DFT results

| Crystal | Symmetry | System | Method | Remark | Result | experiment |
|---|---|---|---|---|---|---|
| CaLaAlO4 | I4mm | - | TASK | - | computed excess of the least direct gap over the band gap in TASK 0.45 eV | - |
| Rb4Pb3P4S15 | P1 | - | DFT-PBEsol | - | computed least direct gap 2.14 eV | - |
| Fe₄F₁₃ | P4/mmm, No. 123 | - | r²SCAN+U | - | net moment 0.0 μB per atom | - |
| Mn₂TiK₄As₄ | I4̄2m, No. 121 | - | a study of an altermagnet's splitting in HSE06 (with r²SCAN+rVV10's k-mesh correction) | from a coarse k-mesh | mean altermagnetic splitting in HSE06 0.426 eV | - |
| Rb2IrCl6 | Fm-3m | - | r²SCAN+rVV10 | - | density 4.11 g/cm³; energy above competing phases -96 meV/atom; cohesive energy 3.42 eV/atom; states at Fermi level 0.68 per eV per atom | - |
| Ni₈La | R3̄m, No. 166 | - | DFT-r2SCAN | - | net moment 0.5 μB per atom | - |
| Yb₂K₂Sb₂F | I4/mmm, No. 139 | - | DFT-r2SCAN | - | volume 31 Å³ per atom | - |
| rhodium(III) oxide | P2₁/m, No. 11 | - | DFT-r2SCAN | - | volume 12 Å³ per atom | - |
| Li2MgGeO4 | Pmn21 | - | DFT-HSE06 | - | computed least direct gap 5.85 eV | band gap = 5.47 eV (orthorhombic Pmn2_1, powder, 300 K, diffuse reflectance spectroscopy) |
| LuTlF₆ | P6̄, No. 174 | gap: HSE06, wavelength: 589, thickness: 500 | r²SCAN+rVV10 with independent particles and HSE06's gap, at long wavelengths | - | long-wave refractive index by independent particles 1.64; long-wave birefringence by independent particles 0.027 | - |
| Fe₂BaN₂ | I4/mmm, No. 139 | - | DFT-r2SCAN | - | density 6.69 g/cm³; cohesive energy 4.53 eV/atom; states at Fermi level 0.181 per eV per atom | - |
| PbS₂O₆ | R3̄, No. 148 | - | r²SCAN+rVV10 | - | volume 16 Å³ per atom | - |
| ThBaF₆ | C2, No. 5 | - | DFT-r2SCAN | - | net moment 0.0 μB per atom | - |
| La3Cd | Pm-3m | no spin | DFT-r2SCAN | - | volume 33 Å³ per atom | - |
| Bi₂Ba₂O₅ | P2₁/m, No. 11 | - | DFT-HSE06 | - | volume 22 Å³ per atom | - |
| MnHf | Pm3̄m, No. 221 | no spin | DFT-r2SCAN | - | energy of formation 0.1 eV per atom | - |
| Nb₂BS | P6₃/mmc, No. 194 | - | DFT-PBE | - | volume 14 Å³ per atom | - |
| As₂Te₂Se | Cm, No. 8 | - | r²SCAN+D4 | - | density 4.71 g/cm³; energy above competing phases 62 meV/atom | - |
| LiNdO2 | I-4m2 | - | DFT-r2SCAN | 4f moments left out | net moment 0.0 μB per atom | - |
| Rb2LiPO4 | Cmc21 | - | DFT-r2SCAN | - | computed band gap 5.3 eV | - |
| SnHfF₆ | C2/m, No. 12 | - | r²SCAN+rVV10 | - | computed least direct gap 4.39 eV | - |
| Mn₄RbO₈ | C2/m, No. 12 | - | DFT-r2SCAN | the magnetic order is undecided | largest atomic moment 2.74 μB; magnetisation 0.00 T; size of the spin polarisation at Fermi level 0.0 %; lead of parallel spins over the best other order -6 meV per magnetic atom | - |
| EuGaSn | P63/mmc | - | DFT-r2SCAN | - | net moment 2.3 μB per atom | - |
| KAgC₂N₂ | R3̄, No. 148 | - | DFT-HSE06 | - | computed band gap 4.0 eV | - |
| KHg | P-1 | - | DFT-r2SCAN | - | density 5.32 g/cm³; cohesive energy 0.92 eV/atom; states at Fermi level 0.37 per eV per atom | density = 5.47 g/cm³ (KHg type, triclinic) |
| BaSrPI | R-3m | - | DFT-r2SCAN | - | volume 38 Å³ per atom | - |
| Sc₂NaO₄H | P3̄m1, No. 164 | - | DFT-r2SCAN | - | energy of formation -2.9 eV per atom | - |
| dysprosium iodide | C2/m, No. 12 | - | rev-vdW-DF2 | - | density 5.36 g/cm³; energy above competing phases -191 meV/atom | - |
| Li₂NaN | P6₃/mmc, No. 194 | - | AFQMC on cohesion (against r²SCAN) | - | correction by AFQMC to the cohesive energy 0.06 eV per atom | - |
| Nd3Pt3Bi4 | R3m | - | DFT-r2SCAN | - | energy of formation -0.9 eV per atom | - |
| GaCo₂Mn₄Si | C2, No. 5 | - | DFT-r2SCAN | - | largest atomic moment 3.41 μB; magnetisation 1.89 T; size of the spin polarisation at Fermi level 6 %; lead of parallel spins over the best other order 60 meV per magnetic atom | - |
| Zn₂TeS | P4̄m2, No. 115 | - | r²SCAN+rVV10 | - | net moment 0.0 μB per atom | - |